DFT results

When MoO3 (Pnma) is measured, the ionisation energy is 9.5 eV. An atomically thin sheet of molybdenum trioxide-II (P2₁/m, #11) (2 layers) was studied in optB88-vdW, where its ionization potential equals 8.52 eV.

A neutral Fe vacancy (9-fold site) in tetragonal Fe2As (P4/nmm) (24-atom cell) was studied in PBE, where its density of states within about 0.4 eV of the Fermi level equals 0.927 states/eV per atom, its spin polarisation near the Fermi level equals -48.61 %, its net spin moment of the cell equals 24.73 μB and its largest spin moment on one atom equals 2.654 μB.

AlCd₂Cr₃S₈ (R3̄m, #166) was studied in PBE (remark: doubtful), where its hole mass (harmonic mean over directions) equals 2.095 m_e.

Measurements on bulk PbO (P4/nmm) find a smallest direct gap of 2.84 eV (300 K, optical absorption). An atomically thin sheet of α-lead(II) oxide (P4/nmm, #129) (4 layers) was studied in rev-vdW-DF2, where its theoretical smallest direct gap equals 1.997 eV.

Within PBE, a neutral Ga vacancy (site 1 of 5) in Ga5AlP6 (P3m1) (48-atom cell) (remark: doubtful) is found to have a net spin moment of the cell of 0.975 μB.

Within PBE, a (110)-oriented B2 CuPd surface (18.8 Å film) (remark: doubtful) is found to have a density of states within about 0.2 eV of the Fermi level of 0.629 states/eV per atom.

Within PBE, LaSiY (I4/mmm, #139) is found to have a density of states within about 0.4 eV of the Fermi level of 1.041 states/eV per atom.

a (112̄0)-oriented rhombohedral perovskite AlBiO₃ surface (8.0 Å film) was studied in r2SCAN, where its ionization potential equals 5.89 eV.

CuPt-ordered InGaP2 (R3m) was studied in PBEsol, where its lattice constant a equals 3.974 Å, its lattice constant c equals 19.99 Å, its density equals 4.493 g/cm³, its mean distance to the nearest neighbour equals 2.336 Å and its shortest distance between two atoms equals 2.198 Å.

The (10-10) surface of TiNbRu4Al2 (R-3m) (5.0 Å film) was studied in r2SCAN (remark: doubtful: it includes the strain energy of another functional's geometry), where its surface energy equals 2.97 J/m².

Ga₂In₂PSb₃ (Pmm2, #25) was studied in PBE, where its density of states within about 0.4 eV of the Fermi level equals 0.069 states/eV per atom.

Within r2SCAN, a (010)-oriented AgTeTl surface (Pnma, #62) (4.8 Å film) is found to have a mean distance to the nearest neighbour of 2.892 Å, a distance between the film's outermost nuclei of 3.507 Å and a shortest distance between two atoms of 2.731 Å.